Computed values

Crystal	Space group	Case	Method	Result	experimental value
CdTlFCl2	P2_1/m, No. 11	-	HSE06+BSE	binding energy Eb of the lowest-energy direct exciton 0.726 eV; BSE refractive index at 589 nm 2.094	-
Sn6STe5	P-3m1, No. 164	under 3 GPa	HSE06 hybrid DFT	volume 28.8 Å^3/atom	-
Ni2FeMn3	P4/mmm, No. 123	biaxially strained by +1.5% in the (110) plane	r2SCAN meta-GGA	lowest zone-center optical phonon frequency (negative if imaginary) 142.8 cm^-1	-
SnSe2	R-3m	-	rVV10	volume 27.6 Å^3/atom	SnSe2 (P-3m1): volume = 25.73 Å³/atom (diffraction)
AlGa2NAs2	I-4m2, No. 119	-	DFT (PBEsol)	elastic tensor component C44 54.79 GPa; ν_VRH 0.281; estimated Vickers hardness (empirical correlation) 7.001 GPa; longitudinal sound velocity vl (polycrystalline) 5.539 km s⁻¹; isotropic aggregate VS 3.055 km s⁻¹; θD from the mean sound velocity 383.9 K	-
ZrHfPb2O6	P1, No. 1	-	r2SCAN meta-GGA	computed band-gap energy 3.13 eV	-
CuAu	I4_1/amd, No. 141	-	DFT (PBEsol)	ρλ figure of merit for basal-plane transport 9.276 10⁻¹⁶ Ω m²; c-axis resistivity–mean free path product 7.312 10⁻¹⁶ Ω m²	-
Y2ZrN2	R-3m	-	r2SCAN+D3(BJ)	lowest zone-center optical phonon frequency (negative if imaginary) 107.8 cm^-1	-
NiMnCo2B2	Fmm2, No. 42	-	DFT (PBEsol)	volume 8.6 Å^3/atom	-
SnGeSi	P-3m1, No. 164	-	r2SCAN+SOC	enthalpy of formation 0.10 eV per atom	-
YLa3O8	Cm, No. 8	-	HSE06 hybrid DFT	volume 14.7 Å^3/atom	-
WC-type MoC	-	-	sX-LDA	density of states within about 0.2 eV of the Fermi energy 0.180 states/eV per atom; average band velocity magnitude at EF 6.272 10⁵ m/s	-